Task: estimate the r2SCAN+D4 result for BiSbSTe2 (R3m).
Answer: volume 30.7 Å³ per atom

Task: estimate the DFT (PBE) result for Pb2BiTaO6 (Pmm2) (at 1.5 GPa).
Answer: volume 17.2 Å³ per atom

Q: What does DFT (r2SCAN) give for GeSi6C7 (R3m)?
A: The electron effective mass is 0.41 electron masses.

Task: estimate the DFT (PBE) result for Sr2AsNbO6 (P4/mmm).
Answer: formation energy -2.41 eV per atom

Q: What does rev-vdW-DF2 give for MgGeHf2O6 (R3)?
A: The electron effective mass is 1.83 electron masses.

Task: estimate the PBE+D3(BJ) result for Re2SSe3 (P3m1).
Answer: bulk modulus 47 GPa

Q: What does DFT (LDA) give for CuInGeS4 (I-4)?
A: The volume is 20.9 Å³ per atom.

Measurements on HfO2 (P21/c) find a volume of 11.53 Å³/atom (diffraction).
Task: estimate the PET-MAD-S 1.6+D3(BJ) (machine-learned potential) result for t-HfO2.
Answer: volume 11.0 Å³ per atom

Q: What does DFT (PBE) give for Ge3SiO8 (Immm) (-3.6% uniaxial deformation along [100], cell otherwise fixed)?
A: The calculated smallest direct gap is 2.607 eV.

Task: estimate the DFT (PBE) result for a nanosheet of GeSe (biaxial in-plane strain ε = +1%).
Answer: electron affinity 3.49 eV

Task: estimate the PBE+D3(BJ) result for TiMoSe4 (Pmma).
Answer: volume 20.2 Å³ per atom

Experiment gives SrTiO3 (Pm-3m) a volume of 11.91 Å³/atom (diffraction).
Task: estimate the DFT (LDA) result for SrTiO3 (P4mm).
Answer: volume 11.5 Å³ per atom